Compound & Space group & Case & expt. & Theory & Remark & Result \\
\hline
AlC2LiO6 & #148 & - & - & r²SCAN-L & doubtful & hole conductivity effective mass (directional harmonic mean) 3.525 m_e \\
SrCaPt3Zn & R3m & +1.5% uniaxial strain along [1-100] & - & MACE-MPA-0 (machine-learned potential) & - & atomic volume 19.9 Å³/atom \\
10H-zinc sulphide & - & under biaxial strain of -2.4% in the (0001) plane, other dimensions fixed & unstrained ZnS (F-43m): static permittivity 8.9 (300 K, oscillator fit to infrared reflectivity) & r²SCAN & - & ε_s 8.0 \\
Be2GeTiP4 & I-4 & - & - & GAM & doubtful & hole conductivity effective mass (directional harmonic mean) 1.871 m_e \\
BrInO4P2 & #123 & - & - & DFT-LDA & without LO-TO splitting & ω_max(Γ) 594 cm-1 \\
Ca3Hf2O9Zr & #65 & - & - & HSE & - & theoretical minimum vertical band gap 5.528 eV \\
CNTi2 & #36 & - & - & GGA-PBEsol & - & E_form -0.89 eV atom⁻¹ \\
InN3ScY & #156 & (10-10) biaxial strain, ε = -2.25% & - & r²SCAN & - & atomic volume 12.5 Å³/atom \\